DFT results

tetragonal Ti2Mo2C3 (I4/mmm); PET-OMat-S (machine-learned potential); lowest zone-center optical phonon frequency (negative if imaginary) 175.2 cm^-1
hexagonal Ta4Ru3 (P6/mmm); PET-OMat-S (machine-learned potential); mean atomic volume 17 Å3/atom
Fe3Ga (Immm), -1% uniaxial strain along [010]; r2SCAN; lowest zone-center optical phonon frequency (negative if imaginary) 143.2 cm^-1
tetragonal LaNiGa5 (P4/mmm); HSE03; density of states within about 0.2 eV of the Fermi energy 0.378 states/eV per atom
tetragonal BaLuO2Cl (P4mm); PET-MAD-S 1.6+D3(BJ) (machine-learned potential); elastic stiffness constant C44 12.43 GPa; Hill-averaged Poisson ratio 0.327; longitudinal sound velocity v_l (polycrystalline) 3.738 km s⁻¹; transverse wave speed c_T in a polycrystalline solid 1.895 km s⁻¹; Debye temperature (elastic) 225.8 K
W3S8O (Cmmm); HSE06; calculated band gap 0.0 eV
rhombohedral Ag5Pd (R32); r2SCAN; mean atomic volume 17 Å3/atom
trigonal Hg5MgS4Te2 (P3m1); MACE-MPA-0 (machine-learned potential); shear modulus (VRH average) 13.55 GPa; polycrystalline Young's modulus (Hill) 36.62 GPa; elastic stiffness constant C11 61.49 GPa; elastic stiffness constant C12 35.87 GPa; elastic stiffness constant C13 27.75 GPa; elastic stiffness constant C33 64.91 GPa
calcite-type gallium borate, +1.6% uniaxial strain along [0001]; LDA; mean atomic volume 9 Å3/atom [lab value: unstrained GaBO3 (R-3c): volume 8.53 Å³/atom (100 K, diffraction)]
monoclinic lanthanum scandate (LaScO3) (P21/m); PET-OMat-S (machine-learned potential) (remark: without LO-TO splitting); highest-frequency Γ mode without LO–TO splitting 597 cm^-1
TiGa2Al (I4/mmm); PET-OMat-S (machine-learned potential); E_f -0.4 eV/atom
gamma-titanium aluminide, +2.4% shear strain between [001] and [110]; r2SCAN; density of states within about 0.2 eV of the Fermi energy 0.807 states/eV per atom; Fermi velocity averaged over the Fermi surface 4.042 10⁵ m/s; strain energy per atom 3.613 meV per atom; shear component of the stress tensor 2.996 GPa
Ta2WMo (P4mm); PBEsol; Debye temperature (elastic) 337.2 K
trigonal InAlPAs (P3m1), -4.5% uniaxial strain along [1-100], other dimensions held; HSE06; calculated min. direct gap 2.085 eV
monoclinic MgMn2HgTe4 (Pm); HSE06 (remark: not the ground state); total magnetic moment per atom 1.2 μB/atom
orthorhombic ScV3N4 (Cmmm); PBEsol+DMFT; maximum PM-phase persistent d-shell moment 0.604 μB; max. d-shell μ_inst 1.838 μB; quasiparticle mass enhancement 1/Z 1.677
rhombohedral LaCu (R-3m); vdW-DF2; E_f -0.2 eV/atom
CaFeO2 (P4/mmm); r2SCAN; density of states within about 0.2 eV of the Fermi energy 0.294 states/eV per atom; Fermi velocity averaged over the Fermi surface 3.754 10⁵ m/s; degree of spin polarisation around E_F -65.30 %; maximum local spin moment 3.238 μB
rhombohedral Lu2PtAl3 (R-3m), on the lattice of La2PtAl3; r2SCAN; density of states within about 0.2 eV of the Fermi energy 0.560 states/eV per atom; direction-averaged Drude plasma frequency 4.701 eV; unscreened plasma energy in the basal plane 4.614 eV; unscreened plasma frequency along c 4.870 eV; bulk resistivity × MFP, directional mean 13.23 10⁻¹⁶ Ω m²; resistivity–mean free path product in the basal plane 13.96 10⁻¹⁶ Ω m²
rhombohedral Ga5P4Sb (R3m), at 1.5 GPa; r2SCAN; lowest zone-center optical phonon frequency (negative if imaginary) 42.89 cm^-1
orthorhombic Ta2WTi3 (Amm2), on the lattice of Ta2WMo3; r2SCAN; average distance from each atom to its closest neighbor 2.707 Å; Ti-site bond length averaged over the 8 nearest neighbours 2.787 Å
monoclinic Ga4NAs3 (Cm); optB86b-vdW (remark: doubtful: it includes the strain energy of another functional's geometry); E_f -0.2 eV/atom
tetragonal Rb3KSe2 (P-4m2), on the lattice of Rb3KS2; MS2; calculated band gap 2.4 eV
monoclinic La2Al2Se3S (Pm); r2SCAN; effective mass of electrons 0.42 m_e